Simulation summary

## RbTe2Y (P-3m1, trigonal)
HSE06 results
calculated smallest direct gap: 2.47 eV

## Cs2Ag2TiTe4 (P42/mcm), no spin
PBE results
formation energy from the elements: -0.8 eV atom⁻¹

## FeN2Sr2 (I4/mmm, tetragonal)
r2SCAN results
mass density: 4.64 g cm⁻³
formation energy with respect to competing phases: 115 meV/atom
cohesive energy: 4.20 eV atom⁻¹
electronic DOS g(E_F): 0.62 per eV per atom

## NbO4V (I4_1md, tetragonal)
r²SCAN+U results
mass density: 5.19 g cm⁻³

## MgO4S (I-4, tetragonal)
DD-r²SCANH results
DD-r²SCANH direct–fundamental gap difference E_g,dir − E_g: 0.00 eV

## Br4MoTl2 (P4/mmm, tetragonal), element: Mo
PBEsol+U+V results
average linear-response Hubbard U: 4.04 eV
average metal–ligand intersite Hubbard V from linear response: 0.16 eV
d character of the VBM (PBEsol+U+V): 22 %

## Ag3RbS2 (C2/m, monoclinic)
PBE results
formation energy from the elements: -0.4 eV atom⁻¹

## OsPTe (P2_1/c, monoclinic)
r2SCAN results
average volume per atom: 19 Å³/atom

## CdHgLa (P6_3/mmc, hexagonal)
r²SCAN+rVV10 results
remark: the magnetic order is undecided
magnetic moment per atom: 0.1 Bohr magnetons per atom

## Sb3AsO6 (P-1)
r2SCAN results
formation energy from the elements: -1.4 eV atom⁻¹

## LaMg2H7 (P41212)
r2SCAN results
mass density: 3.38 g cm⁻³
formation energy with respect to competing phases: 0 meV/atom
cohesive energy: 2.80 eV atom⁻¹
observed: density 3.349 g/cm³

## GaSbTeZn (R3m, rhombohedral)
r²SCAN+rVV10 results
first-stage gravimetric tellurium release capacity: 33.2 %

## F6FeNiRb (P-6m2, hexagonal)
r2SCAN results
mass density: 3.74 g cm⁻³
formation energy with respect to competing phases: 76 meV/atom
cohesive energy: 4.26 eV atom⁻¹

## BaAu2Se2 (Fmmm)
r2SCAN results
magnetic moment per atom: 0.0 Bohr magnetons per atom

## ordered PtSe0.25S0.75 (P-4m2, tetragonal)
HSE06 results
calculated bandgap: 1.6 eV

## Fe4Li5O9 (C2/m, monoclinic)
r²SCAN+U results
max. atomic moment: 3.92 Bohr magnetons
magnetic polarization J: 0.07 T
lowest energy among non-FM spin configurations, referenced to FM: -114 meV per magnetic atom

## KMnBr4 (P-1)
r2SCAN results
max. atomic moment: 3.82 Bohr magnetons
magnetic polarization J: 0.25 T
lowest energy among non-FM spin configurations, referenced to FM: 46 meV per magnetic atom

## AlLiO4Si (C222_1, orthorhombic)
r2SCAN results
mass density: 2.59 g cm⁻³
formation energy with respect to competing phases: 31 meV/atom
cohesive energy: 6.04 eV atom⁻¹
observed: AlLiO4Si (hexagonal scalenohedral): density 2.64 g/cm³

## B2CoHfO6 (R-3, rhombohedral)
PBE results
formation energy from the elements: -2.3 eV atom⁻¹

## CoLi3Ni2O6 (C2/m, monoclinic)
r²SCAN+U results
formation energy from the elements: -1.5 eV atom⁻¹

## monoclinic Cu2S3Si
DD-r²SCANH with spin-orbit coupling results
calculated bandgap: 2.5 eV
observed: band gap 2.56 eV (powder)

## TiO2 (Pmmn)
r²SCAN+rVV10 results
bulk modulus: 87 GPa
observed: TiO2 (phase not stated): bulk modulus 214 GPa

## FeGdNi5Si4 (Amm2, orthorhombic)
r2SCAN results
average volume per atom: 13 Å³/atom

## NaAuS (P42/ncm)
r²SCAN+rVV10 results
bulk modulus: 39 GPa

## ordered CoI0.75Br2.25 (R-3, rhombohedral)
HSE06 results
calculated smallest direct gap: 2.23 eV
calculated electronic band gap E_g with SOC included: 1.90 eV

## Cs2O6Se2Zn (R-3m, rhombohedral)
r²SCAN+rVV10 results
mass density: 5.17 g cm⁻³
formation energy with respect to competing phases: -1 meV/atom
cohesive energy: 3.81 eV atom⁻¹

## SnSe (P63mc)
r2SCAN results
calculated bandgap: 0.0 eV
observed: SnSe (orthorhombic distorted rock salt): band gap 0.9 eV (300 K, indirect)

## Cs3TaTe4 (I-43m, cubic)
r2SCAN results
average volume per atom: 49 Å³/atom

## RaCu4SnSe4 (Amm2), temperature: 300, doping: 20
r²SCAN's bands with HSE06's correction to the gap (with spin-orbit coupling) results
calculated signed energy gap E_g including SOC (negative for overlapping bands): 1.16 eV

## GaMnPd (P6_3/mmc, hexagonal)
PBE results
max. atomic moment: 3.49 Bohr magnetons
magnetic polarization J: 0.94 T
absolute spin polarisation at the Fermi level: 31 %
lowest energy among non-FM spin configurations, referenced to FM: 5 meV per magnetic atom

## LiLa2TaO6 (P21/c)
r2SCAN results
calculated smallest direct gap: 4.55 eV

## SiO2 (I4/m)
HSE06 results
calculated bandgap: 8.5 eV
observed: SiO2 (amorphous, fused silica): band gap 9.0 eV (298 K)